* BiAuO2 in Immm, neutral Bi vacancy: r²SCAN net magnetic moment of the vacancy supercell relative to the pristine supercell 0.00 μB
* samarium sesquioxide in C2/m: r²SCANh density ρ 7.78 g/cm³ [measured: density 7.43 g/cm³ (monoclinic)]
* Hf10Pt3B17 in Cmcm, element: Pt: r²SCAN surface energy of the most stable facet and termination 1.72 J/m^2, work function of the most stable termination of the lowest-energy surface 4.91 eV, exposed Pt fraction on the most stable surface (top view) 73 %
* Zr3B4Bi2 in P-6m2: r²SCAN magnetic moment per atom 0.00 Bohr magnetons per atom
* KSrYB2O6 in R3m: r²SCAN+U, at the ground state's structure estimated energy of the trivalent cerium 5d state below the bottom of the conduction band 0.24 eV
* RbPtBi in I4/mmm: r²SCAN+rVV10 density ρ 6.82 g/cm³, formation energy ΔE_cp relative to the most competing phases 293 meV/atom, E_coh per atom 3.25 eV/atom, Fermi-level density of states 0.14 per eV per atom
* TiVO4 in Pma2: HSE06 computed VBM–CBM gap 2.44 eV
* PdK2As2S5 in Cmcm: r²SCAN magnetic moment per atom 0.00 Bohr magnetons per atom
* bixbyite aluminum(III) oxide, compare: structure: PBEsol against the same structure relaxed again PBEsol energy above the lower-energy polymorph reported for this attempt 35 meV/atom
* HgMg3B6O13 in Cmc21: a hybrid's calculation of manganese's light (HSE06 ΔSCF on r²SCAN+U's structure, scaled to measurement) Mn²⁺ photoluminescence (PL) energy 2.21 eV
* HgZn6O7 in P21: r²SCAN+rVV10 magnetic moment per atom 0.00 Bohr magnetons per atom
* Rb2Ni9In11 in R-3m: r²SCAN+rVV10 density ρ 7.22 g/cm³, formation energy ΔE_cp relative to the most competing phases 11 meV/atom, E_coh per atom 3.62 eV/atom, Fermi-level density of states 0.46 per eV per atom
* Pd6SiTe2 in P-62m: PBEsol ΔE_f -0.46 eV/atom
* BiCuI4 in P4122: r²SCAN bulk elastic modulus 18 GPa
* GaAuMg in P-62m: r²SCAN shear modulus of elasticity 36 GPa, modulus of elasticity 95 GPa
* TlNaF4 in P63mc: r²SCAN ΔE_f -2.35 eV/atom